{"formula": "scandium tin nitride (Sc3SnN)", "sg": "Pm-3m", "xc": "PBEsol", "density [g/cm³]": 5.185, "mean distance to the nearest neighbour [Å]": 2.387, "lattice constant a [Å]": 4.409, "mean distance from the N site to its 6 nearest neighbours [Å]": 2.204}
{"formula": "HfSi2N4", "sg": "P2_1/m", "xc": "HSE06@PBE", "calculated band gap [eV]": 3.7}
{"formula": "indium gallium phosphide (In3GaP4)", "sg": "P-43m", "observed": "In0.75Ga0.25P (P63mc): band gap 1.6 eV (nanostructure, 10 K, photoluminescence assigned to band-to-band emission)", "xc": "PBE", "calculated band gap [eV]": 1.0}
{"formula": "Al4PAs2Sb", "sg": "P3m1", "xc": "revPBE+D3(BJ)", "mean electron effective mass [electron masses]": 0.22}
{"formula": "zirconium titanium chromium nitride (ZrTi2Cr2N5)", "sg": "R3m", "xc": "SevenNet-l3i5 (machine-learned potential)", "volume [Å³ per atom]": 10}
{"formula": "tetragonal zircon BiVO4", "observed": "volume 14.63 Å³/atom (diffraction)", "xc": "LDA", "volume [Å³ per atom]": 14}
{"formula": "titanium tin sulfide (TiSn2S6)", "sg": "P-3m1", "xc": "LDA", "remark": "doubtful: it includes the strain energy of another functional's geometry", "formation energy [eV per atom]": -0.8}
{"formula": "Cu-Ir-Ag compound Cu2IrAg", "sg": "C2/m", "xc": "TPSS", "density of states within about 0.2 eV of the Fermi level [states/eV per atom]": 0.658, "mean Fermi velocity [10⁵ m/s]": 4.019}
{"formula": "strontium zirconium tin oxide (Sr2ZrSnO6)", "sg": "P4mm", "xc": "PBEsol", "density [g/cm³]": 5.797, "mean distance to the nearest neighbour [Å]": 2.204, "lattice constant a [Å]": 4.111, "lattice constant c [Å]": 8.155, "shortest distance from Sn to another atom [Å]": 2.012}
{"formula": "scandium indium aluminum oxide (ScInAl2O6)", "sg": "P-3m1", "xc": "HSE06", "calculated smallest direct gap [eV]": 4.801}
{"formula": "tungsten molybdenum selenide (WMoSe4)", "sg": "Pmma", "case": "under biaxial strain of +2% in the (100) plane, other dimensions fixed", "observed": "unstrained WMoSe4 (alloy, P63/mmc): smallest direct gap 1.6 eV (80 K, reflectance)", "xc": "PBE+D3(BJ)", "calculated smallest direct gap [eV]": 1.176}
{"formula": "fcc Co", "observed": "Young's modulus 199.7 GPa (β (fcc), 298 K), C11 225 GPa (298 K), C12 160 GPa (298 K), C44 92 GPa (298 K), Poisson's ratio 0.337 (β (fcc), 298 K); Co (P63/mmc): shear modulus 80 GPa (298 K)", "xc": "SevenNet-0 (machine-learned potential)", "shear modulus (Hill average) [GPa]": 56.42, "Young's modulus (Hill average) [GPa]": 146.7, "elastic constant C11 [GPa]": 168.6, "elastic constant C12 [GPa]": 99.51, "elastic constant C44 [GPa]": 78.39, "Poisson's ratio (Hill average)": 0.300}
{"formula": "magnesium zinc oxide (Mg3Zn5O8)", "sg": "Pm", "case": "biaxial ε_∥ = -1%, (001) plane", "xc": "PET-MAD-S 1.6 (machine-learned potential)", "volume [Å³ per atom]": 12}
{"formula": "Ni-Cu-Al compound NiCuAl2", "sg": "P4/mmm", "case": "+3% axial strain in the [001] direction", "xc": "revPBE", "calculated band gap [eV]": 0.0}
{"formula": "α-LiAlO2", "sg": "R-3m", "case": "under biaxial strain of +1% in the (11-20) plane, other dimensions fixed", "xc": "PBEsol", "energy relative to the unstrained cell [meV/atom]": 1.766, "mean in-plane stress, positive in tension [GPa]": 3.400}
{"formula": "W3MoGeSi7", "sg": "Pmm2", "case": "+2.25% shear strain between [001] and [010]", "xc": "optB88-vdW", "calculated band gap [eV]": 0.0}
{"formula": "Li4SnS3O", "sg": "Cmc2_1", "xc": "SevenNet-l3i5 (machine-learned potential)", "shear modulus (Hill average) [GPa]": 17.99, "Young's modulus (Hill average) [GPa]": 46.68, "Poisson's ratio (Hill average)": 0.297, "longitudinal speed of sound in a polycrystal [km/s]": 4.813, "transverse speed of sound in a polycrystal [km/s]": 2.586, "elastic Debye temperature [K]": 329.6}
{"formula": "TaTi2CN2", "sg": "P3m1", "xc": "PBE", "density [g/cm³]": 8.309, "mean distance to the nearest neighbour [Å]": 2.185, "lattice constant a [Å]": 2.965, "lattice constant c [Å]": 8.314, "mean distance from the Ti site to its 6 nearest neighbours [Å]": 2.190}
{"formula": "thallium sodium iodide (TlNaI2)", "sg": "P4/mmm", "case": "constrained to the TlInI2 lattice", "xc": "MACE-MPA-0 (machine-learned potential)", "remark": "without LO-TO splitting", "highest zone-center phonon frequency [cm⁻¹]": 117}
{"formula": "lithium niobium sulfide (Li3NbS4)", "sg": "P-43m", "xc": "PET-OMat-S (machine-learned potential)", "longitudinal speed of sound in a polycrystal [km/s]": 3.328, "transverse speed of sound in a polycrystal [km/s]": 1.877, "elastic Debye temperature [K]": 204.3}
{"formula": "CsP2BiSe6", "sg": "P2_1", "xc": "PET-OMat-S (machine-learned potential)", "formation energy [eV per atom]": -0.4}
{"formula": "Nb3HfO8", "sg": "Cmmm", "xc": "r2SCAN", "calculated band gap [eV]": 0.0}
{"formula": "AuCu3-type LaPd3", "xc": "PET-OMat-S (machine-learned potential)", "shear modulus (Hill average) [GPa]": 45.07, "Young's modulus (Hill average) [GPa]": 118.6, "elastic constant C11 [GPa]": 161.4, "elastic constant C12 [GPa]": 79.84, "elastic constant C44 [GPa]": 48.16}
{"formula": "SnGe2N4", "sg": "Imma", "xc": "r2SCAN+rVV10", "calculated smallest direct gap [eV]": 1.228}
{"formula": "HfTiSe2Te2", "case": "2D form", "xc": "PBE", "remark": "doubtful", "work function [eV]": 4.9}
{"formula": "strontium calcium copper selenide (SrCaCu2Se4)", "sg": "P4/mmm", "xc": "PBEsol", "density of states within about 0.2 eV of the Fermi level [states/eV per atom]": 0.315}
{"formula": "Ga2S2Te", "sg": "I4_1md", "case": "P = 1 GPa", "xc": "HSE06@PBE", "calculated smallest direct gap [eV]": 2.948}
{"formula": "delafossite CuAlO2", "sg": "R-3m", "observed": "volume 10.04 Å³/atom (diffraction)", "xc": "r2SCAN", "volume [Å³ per atom]": 10}
{"formula": "Co4GeSi3", "sg": "Pm", "xc": "PET-OMat-S (machine-learned potential)", "volume [Å³ per atom]": 12}
{"formula": "SnGeSi2O8", "sg": "Pmmm", "xc": "optB86b-vdW", "remark": "doubtful: it includes the strain energy of another functional's geometry", "formation energy [eV per atom]": -2.2}
{"formula": "AgCu5I6", "sg": "Pm", "case": "+1.5% uniaxial strain along [010]", "xc": "PBE", "mean electron effective mass [electron masses]": 0.15}
{"formula": "B2 MgAu", "case": "P = 4 GPa", "observed": "MgAu (Pm-3m) at ambient pressure: volume 17.48 Å³/atom (diffraction)", "xc": "LAK", "volume [Å³ per atom]": 17}